{"compound": "(0001) hexagonal FeSn surface", "method": "r²SCAN", "electron work function [eV]": 4.68, "lab value": "FeSn (hexagonal kagome (alternating Fe3Sn and Sn2 layers), P6/mmm): work function 4.1 eV (film, (0001) face, secondary electron cut-off photoemission)"}
{"compound": "(001) orthorhombic LaGe surface", "space_group": "Pnma", "method": "r²SCAN", "electron work function [eV]": 2.65}
{"compound": "(111̄) monoclinic Ta₂NbC₂ surface", "space_group": "C2/c", "method": "r²SCAN", "electron work function [eV]": 3.61}
{"compound": "(013) orthorhombic ScPtSi₂ surface", "space_group": "Pnma", "method": "r²SCAN", "electron work function [eV]": 4.54}
{"compound": "MgCu2-type SrAl2", "space_group": "Fd-3m", "system": "(100) surface", "method": "r²SCAN", "electron work function [eV]": 2.87}
{"compound": "(110) CsCl-type TiCo surface", "method": "r²SCAN", "electron work function [eV]": 4.17}
{"compound": "WAlSi", "space_group": "P3212", "system": "(2-1-12) surface", "method": "r²SCAN", "electron work function [eV]": 4.59}
{"compound": "(102) orthorhombic La₃PtSn surface", "space_group": "Pnma", "method": "r2SCAN+rVV10", "electron work function [eV]": 3.19}
{"compound": "(201) monoclinic Zr₅N₂ surface", "space_group": "C2/c", "method": "GGA-PBEsol", "electron work function [eV]": 3.03}
{"compound": "SrNi2Ge", "space_group": "P63/mmc", "system": "(10-13) surface, no spin", "method": "r²SCAN", "electron work function [eV]": 3.37}
{"compound": "SrInBi2", "space_group": "P4/nmm", "system": "(112) surface", "method": "r2SCAN+rVV10", "electron work function [eV]": 3.81}
{"compound": "NaCdGe", "space_group": "P21/c", "system": "(10-1) surface", "method": "r²SCAN", "electron work function [eV]": 3.56}
{"compound": "FeCo4", "space_group": "I4/m", "system": "(310) surface", "method": "r²SCAN", "electron work function [eV]": 4.82}
{"compound": "Nb3Sb2Te5", "space_group": "Pm-3m", "system": "(111) surface", "method": "r²SCAN", "electron work function [eV]": 4.41}
{"compound": "(101̄0) NiAs-type CoSb surface", "method": "r2SCAN+rVV10", "electron work function [eV]": 4.93}
{"compound": "Sc4HfN5", "space_group": "I4/m", "system": "(310) surface", "method": "r²SCAN", "electron work function [eV]": 2.29}
{"compound": "(211) cubic Os₂NbGa surface", "space_group": "Fm3̄m", "method": "r²SCAN", "electron work function [eV]": 4.25}
{"compound": "(101̄4) rhombohedral MgNi₆Si₄ surface", "space_group": "R3̄m", "system": "no spin", "method": "r²SCAN", "electron work function [eV]": 4.39}
{"compound": "(010) orthorhombic NaZnGe surface", "space_group": "Imm2", "method": "r²SCAN", "electron work function [eV]": 2.69}
{"compound": "(0001) rhombohedral Cu₆Ge surface", "space_group": "R3̄m", "method": "r²SCAN", "electron work function [eV]": 4.77}
{"compound": "(103) tetragonal SmMn₂Si₂ surface", "space_group": "I4/mmm", "method": "r²SCAN", "electron work function [eV]": 3.82}
{"compound": "(101) tetragonal LuSnO surface", "space_group": "P4/nmm", "method": "r²SCAN", "electron work function [eV]": 3.82}
{"compound": "(105) orthorhombic ScZr₂N₃ surface", "space_group": "Immm", "method": "r2SCAN+rVV10", "electron work function [eV]": 2.12}
{"compound": "(100) tetragonal Hf₄VN₄ surface", "space_group": "I4/m", "method": "r²SCAN", "electron work function [eV]": 2.59}
{"compound": "(121) β-MoNi₄ surface", "system": "no spin", "method": "r²SCAN", "electron work function [eV]": 5.04}
{"compound": "(210) tetragonal Nb₅GaSb₂ surface", "space_group": "I4/mcm", "method": "r²SCAN", "electron work function [eV]": 3.85}
{"compound": "(211̄) monoclinic Ti₅N₂ surface", "space_group": "C2/c", "method": "r²SCAN", "electron work function [eV]": 3.21}
{"compound": "In2AsS", "space_group": "P4/mmm", "system": "(100) surface", "method": "r²SCAN", "electron work function [eV]": 4.18}
{"compound": "(101̄1) D88 Ti₅Si₃ surface", "method": "r²SCAN", "electron work function [eV]": 3.55, "lab value": "Ti5Si3 (P63/mcm): work function 3.71 eV"}
{"compound": "Ba3O", "space_group": "Cmme", "system": "(011) surface", "method": "r²SCAN", "electron work function [eV]": 2.42}
{"compound": "SmRhBi", "space_group": "Pnma", "system": "(010) surface", "method": "r2SCAN+rVV10", "electron work function [eV]": 3.88}
{"compound": "(102) tetragonal ZrPtZn₅ surface", "space_group": "P4/mmm", "method": "r²SCAN", "electron work function [eV]": 4.19}